Calculated properties

cubic perovskite barium metatitanate
functional: WC
electron effective mass: 0.54 electron masses
expt.: BaTiO3 (P4mm): electron mass = 6.5 m_e (n-type)

Hg2Ga (P-62m), on the lattice of Ag2Ga
functional: WC
density of states within about 0.2 eV of the Fermi level: 0.331 states/eV per atom

In8Te2Se3S3 (P3m1)
functional: PET-MAD-S 1.6+D3(BJ) (machine-learned potential)
volume: 29.4 Å³ per atom

ordered Zr0.5Ti0.5N (P-6m2), +1.5% biaxial strain in the (0001) plane, other dimensions held
functional: DFT-PBEsol
mean distance to the nearest neighbour: 2.199 Å
shortest distance from N to its first shell of neighbours: 2.180 Å
longest distance from N to its first shell of neighbours: 2.256 Å

NbWCN (Pmma), -4.5% biaxial strain in the (001) plane
functional: PET-OMAD-S (machine-learned potential)
volume: 9.8 Å³ per atom

In2GaYN4 (P3m1)
functional: WC
calculated smallest direct gap: 0.417 eV

Cu2InGaO4 (C2/m), at 5 GPa
functional: DFT-PBEsol
remark: doubtful
hole mass (harmonic mean over directions): 2.676 m_e

SnSi3 (Fmm2)
functional: DFT (LDA)
lowest optical phonon at the zone centre (negative if imaginary): 98.41 cm⁻¹

KBa2Bi3O9 (P-3m1)
functional: MACE-MPA-0 (machine-learned potential)
volume: 16.7 Å³ per atom

B2 cobalt monoaluminide
functional: DFT-PBE
volume: 11.6 Å³ per atom

MoWS2Te2 (P-6m2), +1.5% biaxial strain in the (0001) plane, other dimensions held
functional: PBE+D3(BJ)
mean distance to the nearest neighbour: 2.577 Å
shortest distance from Te to its first shell of neighbours: 2.696 Å
longest distance from Te to its first shell of neighbours: 2.696 Å

Cd3STe2 (P-3m1)
functional: DFT-PBEsol
density of states within about 0.2 eV of the Fermi level: 0.311 states/eV per atom

Al7N2P3As2 (Imm2), +1% uniaxial strain along [001]
functional: DFT-PBEsol
calculated band gap: 0.22 eV

NaAu2N (P4/mmm), on the lattice of AgAu2N
functional: DFT-PBEsol
mean distance to the nearest neighbour: 2.111 Å
mean distance from the Na site to its 2 nearest neighbours: 2.166 Å

FeAs2O6 (Pmna)
functional: PBE+U
largest spin moment on one atom: 3.750 μB

GeH4 (Cmcm)
functional: DFT-r2SCAN
volume: 8.8 Å³ per atom

LiScSTe (Pmm2)
functional: PET-OMat-S (machine-learned potential)
formation energy: -1.32 eV per atom

vacancy-ordered double perovskite cesium hexachloroplatinate(IV) (Fm-3m)
functional: DFT-PBE
volume: 33.4 Å³ per atom
expt.: volume = 29.41 Å³/atom (diffraction)

CsK2VF7 (P4/mbm)
functional: PBE+U
largest spin moment on one atom: 0.980 μB

VSiC2 (P3m1), +1.6% biaxial strain in the (0001) plane, other dimensions held
functional: PET-OMAD-S (machine-learned potential)
energy relative to the unstrained cell: 8.316 meV/atom
mean in-plane stress, positive in tension: 7.450 GPa

wurtzite magnesium telluride (P6_3mc), -0.5% biaxial strain in the (0001) plane
functional: DFT-PBE
remark: without LO-TO splitting
highest zone-center phonon: 256 cm⁻¹

α-V2O5 (Pmmn)
functional: PET-OMAD-S (machine-learned potential)
volume: 12.8 Å³ per atom
expt.: volume = 12.65 Å³/atom (diffraction)

alpha-quartz silicon(IV) oxide (P3_221), at 10 GPa
functional: DFT-PBE
calculated smallest direct gap: 6.377 eV
expt.: SiO2 (P42/mnm) at ambient pressure: optical gap = 8.75 eV (single crystal, 290 K, optical absorption threshold)

ScBiAl2O6 (R3)
functional: DFT-PBE
lattice constant a: 5.273 Å
lattice constant c: 13.37 Å
density: 6.251 g/cm³
mean distance to the nearest neighbour: 1.972 Å
shortest distance from O to its first shell of neighbours: 1.886 Å
longest distance from O to its first shell of neighbours: 2.347 Å

MgO (Pm-3n), -3% biaxial strain in the (001) plane, other dimensions held
functional: PBE0
calculated band gap: 5.18 eV
expt.: unstrained MgO (rocksalt, Fm-3m): band gap = 7.77 eV (300 K)

ordered Sn0.5Si0.5O2 (Pc), +1% biaxial strain in the (001) plane
functional: rigid-ion Morse (force field)
remark: doubtful: it relaxed to a cell whose proportions differ from the given one's by over 8%
energy relative to the unstrained cell: 2.333 meV/atom
mean in-plane stress, positive in tension: 2.248 GPa

ordered Hf0.5Zr0.5O2 (Pban), -1% biaxial strain in the (100) plane
functional: DFT-PBE
energy relative to the unstrained cell: 2.977 meV/atom
mean in-plane stress, positive in tension: -4.004 GPa

LiY2Al (Fm-3m)
functional: DFT-PBEsol
density of states within about 0.2 eV of the Fermi level: 0.858 states/eV per atom
mean Fermi velocity: 2.326 10⁵ m/s
Drude plasma energy (mean over directions): 2.216 eV
resistivity times mean free path, ρλ (mean over directions): 24.89 10⁻¹⁶ Ω m²

NbMoN2 (P-3m1)
functional: DFT-PBE
remark: without LO-TO splitting
highest zone-center phonon: 578 cm⁻¹

Ga2AlP3 (I-4m2), at 2 GPa
functional: GFN1-xTB (tight binding)
volume: 21.5 Å³ per atom

ScAl2N3 (Cm), -1.2% uniaxial strain along [100]
functional: SevenNet-0 (machine-learned potential)
energy relative to the unstrained cell: 0.973 meV/atom
uniaxial stress, positive in tension: -2.183 GPa

Na4LiBr5 (I4/mmm), -0.5% uniaxial strain along [001]
functional: HSEsol
calculated band gap: 5.12 eV